Simulation summary

hexagonal HgZn2S3 in P63mc, hexagonal was studied in Stillinger-Weber (force field), where its volume equals 21.5 Å³ per atom.
Within PET-MAD-S 1.6 (machine-learned potential), trigonal CuCdGaO3 in P3m1, trigonal (at a pressure of 8 GPa) is found to have a volume of 10.5 Å³ per atom.
Experimentally, CdO (Fm-3m) has a volume of 12.95 Å³/atom (diffraction). CdO in Fm-3m was studied in DFT (LDA), where its volume equals 12.7 Å³ per atom.
hexagonal MoSeTe in P63mc, hexagonal (+0.8% equibiaxial strain in (0001)) was studied in DFT (LDA), where its volume equals 21.8 Å³ per atom.
Within MACE-MPA-0 (machine-learned potential), orthorhombic HfZr3O8 in Pmmm, orthorhombic is found to have a volume of 11.3 Å³ per atom.
Within DFT (LDA), orthorhombic HgZnPI in Pmm2, orthorhombic (-2% equibiaxial strain in (001)) is found to have a volume of 26.6 Å³ per atom.
Within DFT-PBEsol, Sc3GaN4 in R-3m (+1.5% uniaxial strain along [11-20]) is found to have a volume of 10.8 Å³ per atom.
Within DFT-PBE, orthorhombic Sn3Si2C3 in Amm2, orthorhombic is found to have a volume of 18.5 Å³ per atom.
Within DFT-PBE, cubic SiSn in Fm-3m, cubic is found to have a volume of 22.6 Å³ per atom.
When unstrained NiFe (P4/mmm) is measured, the volume is 11.49 Å³/atom (diffraction). Within PET-OMat-S (machine-learned potential), L10 NiFe (uniaxial [001] strain of +0.75%) is found to have a volume of 11.2 Å³ per atom.
Within PET-OMat-S (machine-learned potential), monoclinic IrPtGeSi in Pm, monoclinic (+1% equibiaxial strain in (010)) is found to have a volume of 15.7 Å³ per atom.
orthorhombic TiZr2Ta5Si4 in Cmm2, orthorhombic was studied in DFT-PBEsol, where its volume equals 16.4 Å³ per atom.
As measured, unstrained Al2O3 (C2/m) has a volume of 9.37 Å³/atom (diffraction). theta-aluminium oxide in C2/m, monoclinic (-1.5% equibiaxial strain in (001)) was studied in DFT (LDA), where its volume equals 8.9 Å³ per atom.
monoclinic PtSSe in C2, monoclinic was studied in GFN1-xTB (tight binding) (remark: doubtful: this method may have relaxed the cell to another structure than the given one), where its volume equals 18.1 Å³ per atom.
Within DFT-PBE, cubic SrMgHfTiO6 in F-43m, cubic (at a pressure of 4 GPa) is found to have a volume of 12.5 Å³ per atom.
Measurements on NbN (Fm-3m) at ambient pressure find a volume of 10.50 Å³/atom (diffraction). Within DFT-r2SCAN, cubic niobium mononitride (at a pressure of 3 GPa) is found to have a volume of 10.9 Å³ per atom.
Within PET-OMat-S (machine-learned potential), orthorhombic Mo5Ag2 in Fmmm, orthorhombic is found to have a volume of 16.3 Å³ per atom.
dolomite-type BaB2SnO6 was studied in PW91, where its volume equals 13.3 Å³ per atom.
monoclinic InAlAsSb in Pm, monoclinic was studied in DFT-r2SCAN, where its volume equals 28.8 Å³ per atom.
rhombohedral Ga5P2As3 in R3m, rhombohedral (uniaxial [11-20] strain of +2.25%) was studied in GFN1-xTB (tight binding), where its volume equals 23.6 Å³ per atom.
cubic NbCo in Pm-3m, cubic was studied in MACE-MPA-0 (machine-learned potential), where its volume equals 14.6 Å³ per atom.
Within DFT-r2SCAN, orthorhombic ZrW2NbC4 in Pmm2, orthorhombic (at a pressure of 5 GPa) is found to have a volume of 11.2 Å³ per atom.
orthorhombic ZnPdO2 in Pmna, orthorhombic (-1% equibiaxial strain in (010)) was studied in DFT-PBE, where its volume equals 12.5 Å³ per atom.
When unstrained BiSbO4 (C2/c) is measured, the volume is 12.86 Å³/atom (293 K, diffraction). Within SevenNet-l3i5+D3(BJ) (machine-learned potential), BiSbO4 in P21/c (-4.5% biaxial strain in the (001) plane) is found to have a volume of 14.3 Å³ per atom.